Simulation summary

Within MGGAC, a neutral Pt vacancy (site 1 of 4) in Sr3LaPt8 (space group Cm) (36-atom cell) is found to have an average DOS within approximately ±0.4 eV of the Fermi level of 0.539 states/eV per atom.
A neutral niobium-on-zirconium antisite in Zr₂NbSi₂ (space group P4/mbm, No. 127) (periodic cell with 30 atoms) was studied in DFT (PBEsol), where its average DOS within approximately ±0.4 eV of the Fermi level equals 0.461 states/eV per atom.
Within DFT (PBEsol), a neutral gallium-on-magnesium antisite in Mg₃Y₃PdGa₂ (space group P31m, No. 157) (27-atom supercell, elemental reference states) is found to have an energy of formation of -0.72 eV.
A slab cut parallel to the (101) plane of V₆Ga₂C (~9 Å thick, indexed on the ordered crystal's axes, outermost V replaced by Ta) was studied in r2SCAN meta-GGA, where its work function equals 3.99 eV.
the (010) TiCoAs surface (space group Pnma, No. 62) (5.5 Å thick) was studied in DFT (PBEsol), where its average DOS within approximately ±0.2 eV of the Fermi level equals 1.187 states/eV per atom.
Within HSE06 hybrid DFT, the (110) surface of Zr2NbBi (space group P4/mmm) (10.4 Å film) is found to have an average DOS within approximately ±0.2 eV of the Fermi level of 0.608 states/eV per atom.
As measured, undoped LaScO3 (Pnma) has a band gap of 6.0 eV (onset of optical conductivity). Within HSE06 hybrid DFT, a neutral La-on-Sc antisite in LaScO3 (space group P21/m) (30-atom cell) is found to have a theoretical largest Eg near the Fermi energy of 5.007 eV and a theoretical energy separation between the highest filled and lowest empty states of 5.007 eV.
Within r2SCAN+D3(BJ)-ATM, a neutral silver-on-sodium antisite (site 1 of 2) in Na₂ScAgF₆ (space group R3, No. 146) (30-atom supercell, elemental reference states) (remark: doubtful: it includes the strain energy of another functional's geometry) is found to have an energy of formation of 3.98 eV.
Within DFT-LDA, the (110) Y₂RuNi surface (space group P4/mmm, No. 123) (4.7 Å thick) (remark: doubtful) is found to have an average DOS within approximately ±0.2 eV of the Fermi level of 0.807 states/eV per atom.
the (100) Ba₂GaSe surface (space group Cmcm, No. 63) (9.4 Å thick) was studied in r2SCAN meta-GGA, where its average DOS within approximately ±0.2 eV of the Fermi level equals 0.699 states/eV per atom.
Within HSE06 hybrid DFT, a neutral zirconium vacancy in ZrCu₄Zn (space group F4̄3m, No. 216) (24-atom supercell, elemental reference states) (remark: doubtful: it includes the strain energy of another functional's geometry) is found to have an energy of formation of 2.33 eV.
Within HSE06 hybrid DFT, a boron substitutional on carbon in strontium carbonate (space group Imm2, No. 44) (sublattice concentration 1/8) is found to have a theoretical largest Eg near the Fermi energy of 4.481 eV, a theoretical energy separation between the highest filled and lowest empty states of 1.740 eV, a total spin moment per cell of 1 μB and a maximum atom-resolved spin moment of 0.460 μB.
The (001) surface of Ag4Al5 (space group P-1) (13.5 Å film) was studied in HSE06 hybrid DFT, where its theoretical energy band gap equals 0.00 eV.
A neutral La interstitial in MgLa9Sn2 (space group P4/mmm) (24-atom cell, from the pure elements) was studied in r2SCAN meta-GGA, where its energy of formation equals 1.64 eV.
Li substituting for Si (site 2 of 3) in Mg9Si5 (space group P63/m) (1 in 10) was studied in HSE06 hybrid DFT, where its substitutional energy equals 1.15 eV.
the (101̄0) Rb₂AuCl surface (space group R3̄m, No. 166) (6.8 Å thick) was studied in r2SCAN meta-GGA, where its ionization potential (IP) equals 4.34 eV.